DFT results

According to PET-OMat-S (machine-learned potential), VMnIrRh (Pmmm) (ε_biax = +3% in the (001) plane) has a V/N of 13.8 Å³ per atom.
According to PET-OMat-S (machine-learned potential), ilmenite-type lithium metaniobate (under uniaxial strain of +0.75% in the [1-100] direction) has a V/N of 11.7 Å³ per atom. Measurements on unstrained LiNbO3 (R-3) find a volume of 11.26 Å³/atom (diffraction).
At the HSE06+D3 level, C5FeO5 (C2/c) (ε_biax = -1.2% in the (100) plane) shows a V/N of 15.6 Å³ per atom. In experiments on unstrained C5FeO5 (C2/c), the volume is 16.01 Å³/atom (diffraction).
At the DFT-HSE06 level, Cd3Mg3Se2Te4 (Cm) shows a V/N of 32.2 Å³ per atom.